First-principles data

- W7Hg3As2S12 [P-6]: HSE volume 35 Å³/atom
- thorium nitride iodide (ThNI) [P4/nmm]: the Bethe-Salpeter equation (on r²SCAN's bands) binding energy of the lowest singlet exciton by the Bethe-Salpeter equation 0.185 eV, height of the lowest singlet exciton above the lowest triplet 7.8 meV
- Be2OsHf [Amm2]: r²SCAN formation energy -0.4 eV/atom
- HfThN2Te [I4mm]: HSE calculated band gap 1.2 eV
- NiZr3Hf3Te2 [P-62m], pair: Hf Zr: a learned potential cost of the cheapest exchange of two atoms by a learned potential 0.26 eV, height of the lowest other order in a small cell by a learned potential 28 meV per atom
- CuNb4Ti [P4/nmm]: r²SCAN volume 17 Å³/atom
- AuLiNa2Te2 [Ibam]: r²SCAN formation energy -0.9 eV/atom
- CdTb4O4Cl6 [P-3m1]: vdW-DF-cx density 5.49 g/cm³
- ZrAuAl [Pnma]: r²SCAN formation energy -0.7 eV/atom
- indium monobromide (InBr) [Cmcm]: HSE calculated band gap 1.5 eV [expt.: band gap = 2.13 eV (an indirect exciton gap, at 2 K, by wavelength-modulated absorption, on a single crystal)]
- CdBaGe [P-6m2]: anisotropic Eliashberg theory in PBEsol superconducting temperature by anisotropic Eliashberg theory 0.4 K
- Li2HgSnTe4 [I-4]: HSE calculated band gap 1.8 eV
- SnNaN [P63mc]: rev-vdW-DF2 density 4.84 g/cm³, energy above competing phases 19 meV/atom
- Ag3O [P-31m]: r²SCAN formation energy -0.1 eV/atom
- Hg2Sb4O5Br4 [C2/c]: r²SCAN with independent particles and HSE06's gap, at long wavelengths long-wave birefringence by independent particles 0.275, long-wave refractive index by independent particles 2.17
- SnRb3P3S8 [Cmcm]: r²SCAN magnetic moment 0.0 μB/atom
- Pb2Pt [Pa-3]: GGA-PBEsol logarithmic mean energy of the phonons that couple 4.5 meV, London penetration depth without defects 59 nm, coherence length without defects 146 nm, spread of the superconducting gap over the Fermi surface 22 %, product of λ and the phonons' mean square energy 44 meV²
- BiBrF2 [Aem2]: HSE06 with spin-orbit coupling Rashba coefficient of the valence edge in HSE06 0.09 eV Å, overall share of the conduction edge's spins on one axis in HSE06 97 %, excess of the least direct gap over the band gap with spin-orbit coupling in HSE06 0.29 eV, overall share of the valence edge's spins on one axis in HSE06 100 %, valley splitting of the valence edge in HSE06 0.000 meV
- Na2BaAg2Se3 [P4mm]: r²SCAN+rVV10 calculated least direct gap 1.34 eV
- In3Ni2 [P-3m1]: a learned potential, quasi-harmonic to first order, on a structure that the potential relaxed and DFT didn't mean linear thermal expansion at 300 K by a learned potential 13.9 10⁻⁶/K, mean linear thermal expansion from 300 to 1000 K by a learned potential 14.3 10⁻⁶/K, mean Grüneisen parameter at 300 K by a learned potential 1.95, thermal pressure coefficient at 300 K by a learned potential 4.43 MPa/K, thermal expansion along a at 300 K by a learned potential 15.5 10⁻⁶/K, thermal expansion along b at 300 K by a learned potential 15.5 10⁻⁶/K
- olivine MgLiAsO4: r²SCAN+rVV10 change of the mean refractive index with pressure 2.37 10⁻³ per GPa, largest stress-optic coefficient 2.22 per TPa, largest acousto-optic figure of merit for longitudinal sound 0.50 10⁻¹⁵ s³/kg, largest Brillouin figure n⁷p²/ρv 35.7 10⁻⁹ m² s/kg
- barium diazide (Ba(N3)2) [P21/m]: HSE volume 16 Å³/atom
- VSbO4 [Cc]: r²SCAN+rVV10 volume 12 Å³/atom
- RhMg2BaH8 [Pmmm]: GGA-PBEsol formation energy -0.4 eV/atom